DFT results

At the SevenNet-0 (machine-learned potential) level, HfSi2C3 [P3m1, no. 156] shows a lowest optical phonon at the zone centre (negative if imaginary) of 31.38 cm⁻¹.
At the PET-MAD-S 1.6 (machine-learned potential) level, rhombohedral germanium monoselenide (remark: doubtful: it relaxed to a cell whose proportions differ from the given one's by over 8%) shows a lowest optical phonon at the zone centre (negative if imaginary) of 131.7 cm⁻¹.
At the PET-MAD-S 1.6 (machine-learned potential) level, a two-dimensional crystal of tungsten telluride shows a lowest optical phonon at the zone centre (negative if imaginary) of 112.2 cm⁻¹.
At the MACE-MPA-0 (machine-learned potential) level, Ru2NbTi [P4/mmm, no. 123] shows a lowest optical phonon at the zone centre (negative if imaginary) of 106.7 cm⁻¹.
According to SevenNet-0 (machine-learned potential), epsilon-iron (biaxial ε_∥ = +1.5%, (10-10) plane) has a lowest optical phonon at the zone centre (negative if imaginary) of 119.8 cm⁻¹.
At the MACE-MPA-0 (machine-learned potential) level, ScHg2SbO6 [Fm-3m] shows a lowest optical phonon at the zone centre (negative if imaginary) of -255.0 cm⁻¹.
According to DFT-PBEsol, lanthanum digermanide [P6/mmm, no. 191] has a lowest optical phonon at the zone centre (negative if imaginary) of 26.01 cm⁻¹.
At the PET-MAD-S 1.6 (machine-learned potential) level, ThCr2Si2-type Co2LaSi2 shows a lowest optical phonon at the zone centre (negative if imaginary) of 135.8 cm⁻¹.
According to DFT (LDA), molybdenum mononitride [P63/mmc, no. 194] has a lowest optical phonon at the zone centre (negative if imaginary) of 118.9 cm⁻¹.
According to PET-OMAD-S (machine-learned potential), HgGeNAs [P3m1] (on the lattice of HgSiNAs) has a lowest optical phonon at the zone centre (negative if imaginary) of 43.16 cm⁻¹.
At the MACE-MPA-0 (machine-learned potential) level, a sheet of Ga2SeS shows a lowest optical phonon at the zone centre (negative if imaginary) of 90.67 cm⁻¹.
At the PBE+D3(BJ) level, cubic cadmium(II) fluoride shows a lowest optical phonon at the zone centre (negative if imaginary) of 208.7 cm⁻¹, a mean electronic relative permittivity of 2.845, a long-wavelength refractive index (mean over directions) of 1.687 and a birefringence (extraordinary less ordinary index) of 0.000. Experimentally, it has an electronic permittivity of 2.4 and a refractive index of 1.56 (at 589 nm, 298 K).